Calculations on rhombohedral Pb2ZrSnO6 (R3m) with DFT (PBE) yield a lattice constant a of 5.888 Å, a cell length c of 14.67 Å, a density ρ of 8.144 g/cc and an average nearest-neighbour interatomic distance of 2.141 Å.
With DFT (PBEsol), we obtain for NbTi3Si3Ge (Pm) a lattice constant a of 4.408 Å, a lattice constant b of 3.580 Å, a cell length c of 7.533 Å, a density ρ of 5.498 g/cc, an average nearest-neighbour interatomic distance of 2.577 Å and a conventional-cell β of 91.80 °.
With DFT (PBEsol), we obtain for Ba2SrIrO6 (Fm-3m) (remark: not the ground state) a lattice constant a of 8.525 Å, a density ρ of 6.973 g/cc and an average nearest-neighbour interatomic distance of 2.181 Å.
With DFT (PBE), we obtain for hexagonal Pd8In3Bi (P-6m2) a lattice constant a of 4.621 Å, a cell length c of 11.44 Å, a density ρ of 11.03 g/cc and an average nearest-neighbour interatomic distance of 2.718 Å.
With DFT (PBE), we obtain for O3-NaScO2 (-1.2% uniaxial strain along [0001]) a lattice constant a of 3.189 Å, a cell length c of 16.23 Å, a density ρ of 3.481 g/cc, an average nearest-neighbour interatomic distance of 2.221 Å, a shortest center-to-vertex distance in the O coordination polyhedron of 2.148 Å and a longest O bond length in the first coordination shell of 2.148 Å. When unstrained NaScO2 (R-3m) is measured, a = 3.166, c = 16.27 Å (diffraction).
With DFT (PBEsol), we obtain for cubic K2TlScBr6 (Fm-3m) (at 8 GPa) a lattice constant a of 10.53 Å, a density ρ of 4.585 g/cc and an average nearest-neighbour interatomic distance of 2.768 Å.
With DFT (PBE), we obtain for monoclinic Co4Ni4Si3Ge (Pm) a lattice constant a of 5.013 Å, a lattice constant b of 3.732 Å, a cell length c of 7.104 Å, a density ρ of 7.840 g/cc, an average nearest-neighbour interatomic distance of 2.317 Å and a conventional-cell β of 90.46 °.
Calculations on C54 TiSi2 with DFT (PBE) yield a lattice constant a of 4.808 Å, a lattice constant b of 8.262 Å, a cell length c of 8.583 Å, a density ρ of 4.053 g/cc, an average nearest-neighbour interatomic distance of 2.546 Å and a shortest center-to-vertex distance in the Ti coordination polyhedron of 2.563 Å. When TiSi2 (Fddd) is measured, a = 4.8, b = 8.268, c = 8.552 Å (diffraction, on the paper's own axes) and the density is 4.13 g/cm³ (pycnometry).
With DFT (PBE), we obtain for orthorhombic Sr2Ti2O3Se3 (Cmmm) (at 6 GPa) a lattice constant a of 7.503 Å, a lattice constant b of 9.279 Å, a cell length c of 5.070 Å, a density ρ of 5.230 g/cc, an average nearest-neighbour interatomic distance of 2.327 Å and a shortest center-to-vertex distance in the O coordination polyhedron of 1.916 Å.
With r2SCAN meta-GGA, we obtain for Y2TaNbO8 (P2) (at 4 GPa) a lattice constant a of 5.086 Å, a lattice constant b of 5.380 Å, a cell length c of 5.278 Å, a density ρ of 6.702 g/cc, an average nearest-neighbour interatomic distance of 1.967 Å and a shortest center-to-vertex distance in the Nb coordination polyhedron of 1.850 Å.
With DFT (PBE), we obtain for tetragonal La2RuAlO6 (P4/mmm) (at 4 GPa) a lattice constant a of 5.502 Å, a cell length c of 3.817 Å, a density ρ of 7.211 g/cc and an average nearest-neighbour interatomic distance of 2.052 Å.
With DFT (PBE), we obtain for HfZr2TiO8 (Amm2) a lattice constant a of 3.569 Å, a lattice constant b of 7.110 Å, a cell length c of 10.57 Å, a density ρ of 6.648 g/cc and an average nearest-neighbour interatomic distance of 2.007 Å.